(110)-oriented Na2MgMnF6 surface in P2_1/c, no. 14 by r²SCAN+U → surface energy 0.62 J/m²
half-Heusler ZrCoAs by DFT (r2SCAN) → calculated band gap 1.37 eV
Zn2GaSbSe2 in Imm2, no. 44, donors: 5, acceptors: 5, bias: 0.3 by HSE06 with spin-orbit coupling, on the junction's k-mesh → calculated band gap of the junction's crystal, with spin-orbit coupling 1.42 eV
modified-fluorite RuO2, double counting: following, bands: r2scan, kelvin: 600 by r²SCAN+DMFT at 600 K (remark: with mostly assumed scattering) → paramagnet's electronic thermal conductivity at 600 K by DMFT 15.3 W/(m K)
Mg4PdAu3 in Im-3m by DFT (r2SCAN) → ratio of the second-greatest to the greatest of the three principal plasma energies 1, share of sunlight that a flat surface absorbs 16 %, redness a* less yellowness b* -12
(3-2-12)-oriented Nb19Ge5 surface in P-3, no. 147 by DFT (r2SCAN) → work function 3.83 eV
BeB7P8 in F-43m by DFT (r2SCAN) → density 2.87 g/cm³, energy above competing phases 82 meV/atom, cohesive energy 5.03 eV/atom, states at Fermi level 0.16 per eV per atom
PbCu2O2 in C2/c, no. 15, temperature: 300, mass of: Pb, mass: 85.5 by Boltzmann equation in the hybrid HSE06, with Pb's mass set to 85.5 → share of the lattice thermal conductivity that is tunnelling between modes at 300 K by the Boltzmann equation in HSE06, with one element's mass changed 5.47 %, share of the heat-carrying phonons' scattering that is by four-phonon collisions at 300 K by the Boltzmann equation in HSE06, with one element's mass changed 13.4 %, free path beyond which half of the heat is carried at 300 K by the Boltzmann equation in HSE06, with one element's mass changed 24.6 nm, lattice thermal conductivity along a at 300 K by the Boltzmann equation in HSE06, with one element's mass changed 4.69 W/(m K), lattice thermal conductivity along b at 300 K by the Boltzmann equation in HSE06, with one element's mass changed 3.89 W/(m K), lattice thermal conductivity along c at 300 K by the Boltzmann equation in HSE06, with one element's mass changed 3.42 W/(m K)
inverse spinel NiMn2O4 in P4_122, no. 91, double counting: fixed, bands: r2scan, kelvin: 600, wavelength: 633 by r²SCAN+DMFT at 600 K with no U on the anions and a fixed double counting, paramagnetic, at long wavelengths → long-wave refractive index by DMFT 3.09
Nb2V4O9 in P-1, no. 2 by r²SCAN+U → shear modulus 74 GPa, Young's modulus 194 GPa
Cu4Si3O8 in R-3m, no. 166 by r²SCAN+U → calculated band gap 2.15 eV
Na4SnGeBr2Cl6 in Cm, no. 8 by r²SCAN+rVV10 → shear modulus 10 GPa, Young's modulus 27 GPa
GeS in R3m, no. 160 by HSE06 with spin-orbit coupling where it matters, averaged at 300 K → mean hole mass in HSE06 0.47 mₑ [measured: GeS (orthorhombic layered, Pnma): hole mass 2.44 m_e (along c, 77 K, ARPES)]
LuMo2O6 in Pna2_1, no. 33 by r²SCAN+U → formation energy -2.55 eV per atom
ThBiSb in Pnma, no. 62 by r²SCAN+rVV10 → shear modulus 43 GPa, Young's modulus 109 GPa
AgCuNiO4 in P2/m, no. 10 by DFT (r2SCAN) → calculated band gap 0.00 eV